{"formula": "ordered Ge0.875Sn0.125", "sg": "P3m1, #156", "xc": "PBE", "minimum optical phonon frequency ω_min at the Γ point (imaginary modes negative) [cm-1]": 40.37}
{"formula": "4H-SiC", "measured": "SiC (24-layer polytype, R3m): volume = 10.37 Å³/atom (diffraction)", "xc": "RPBE", "average volume per atom [Å³ per atom]": 10.7}
{"formula": "Cs2Na2Sb2O5", "sg": "Cm, #8", "xc": "PBE", "formation energy per atom [eV/atom]": -1.48}
{"formula": "LaYAl2O6", "sg": "I-42m, #121", "case": "-1.2% uniaxial deformation along [110]", "xc": "PBEsol", "elastic strain energy [meV/atom]": 1.310, "applied uniaxial stress (σ > 0 for tension) [GPa]": -3.288}